DFT results

formula	symmetry	case	functional	computed electronic band gap [eV]	expt.
ReVSe₃S	-	2D sheet	DFT (PBE)	0.93	-
Al₂In₃PAs₄	Cm, No. 8	-	DFT (PBE)	0.44	-
wurtzite zinc selenide	P6₃mc, No. 186	(101̄0) face, 3.4 Å film	DFT-LDA	2.36	bulk ZnSe (wurtzite, P63mc): band gap = 2.8 eV
zinc-blende BP	F-43m	(110) surface, 8.0 Å film	HSE06@PBE	1.37	bulk BP (F-43m): band gap = 2.1 eV
In4SbAs3	P-43m	-	DFT (PBEsol)	0.00	-
ScGaO3	R32	-	r2SCAN meta-GGA	4.29	-
antiperovskite Ca3NBi	Pm-3m	-	PBE0@PBE	1.83	-
tetragonal strontium stannate	-	-	HSE06 hybrid DFT	3.02	SrSnO3 (orthorhombic perovskite, Pnma): band gap = 4.27 eV (indirect)
chalcopyrite copper gallium diselenide	-	(110) face, 6.0 Å film	HSEsol	1.60	bulk CuGaSe2 (chalcopyrite, I-42d): band gap = 1.7 eV
BeLiBO₃	P1̄, No. 2	(010) face, 11.9 Å film	HSE06@PBE	6.31	-
ThTe₂I₂	C2/m, No. 12	2D sheet, 1 layer	r2SCAN+D3(BJ)	1.77	-
Ni2Al5	C2/m	(100) surface, 13.3 Å film	DFT (PBEsol)	0.00	-
Li	Fm-3m	-	SCAN	0.00	Li (phase not stated): band gap = 0 eV (a metal, no gap)
ordered In₀.₅Ga₀.₅Se	P3m1, No. 156	2D sheet, 2 layers	PBE+D3(BJ)	1.04	-
indium phosphide	-	(110) face, 8.4 Å film	DFT (PBE)	1.22	bulk InP (F-43m): band gap = 1.3 eV (300 K)
Al2Ga2Te2SeS	-	sheet	revPBE+D3	1.31	-
quartz-type germania	-	(0001) face, 7.7 Å film	PBE0@PBE	5.10	bulk GeO2 (hexagonal, quartz type, P3121): band gap = 6.6 eV
ordered Si₂.₅Ge₀.₅N₄	I4̄, No. 82	-	DFT-LDA	3.75	-
Mg₂Cs₂Br₂ClI₃	Pm, No. 6	-	PBE0@PBE	5.39	-
Ruddlesden-Popper barium orthostannate	I4/mmm, No. 139	-	HSE06@PBE	4.75	-
ordered HgSe₀.₅Te₀.₅	R3m, No. 160	(112̄0) face, 4.5 Å film	HSEsol	1.90	-
rutile-type ZrO2	P42/mnm	(100) surface, 9.8 Å film	HSE06@PBE	5.88	ZrO2 (phase not stated): band gap = 5.8 eV (gate oxide)
Zn₂Ag₄Si₂S₅O₃	P1, No. 1	-	HSE06@PBE	2.00	-
baddeleyite-type TaNO	-	(010) face, 5.0 Å film	HSE06@PBE	1.72	bulk TaNO (P21/c): band gap = 2.5 eV (approximate value)
Ga₃Ti	-	(100) thin film, about 8 Å thick	r2SCAN meta-GGA	0.00	-
1T-hafnium disulfide	-	2D sheet, 1 layer	HSE06@PBE	2.13	bulk HfS2 (P-3m1): band gap = 2.06 eV (20 K, transmittance and thermoreflectance)
ordered ZnS₀.₅Se₀.₅	P3m1, No. 156	-	HSE06 hybrid DFT	2.54	-
MoNbTe₄	P6̄m2, No. 187	-	DFT (PBE)	0.00	-
Pb5Se3Te2	C2/m	(110) surface, 8.3 Å film	rSCAN	1.17	-
Al₂InAs₃	P3m1, No. 156	-	WC	0.77	-
ScLiTe₄	P2₁/c, No. 14	(001) face, 13.9 Å film	DFT (PBEsol)	0.52	-
ordered GaTe₀.₅Se₀.₅	P6₃mc, No. 186	2D sheet, 3 layers	HSE06@PBE	1.32	GaTe0.5Se0.5 (alloy, monoclinic, C2/m): band gap = 1.8 eV (nanostructure, photoluminescence)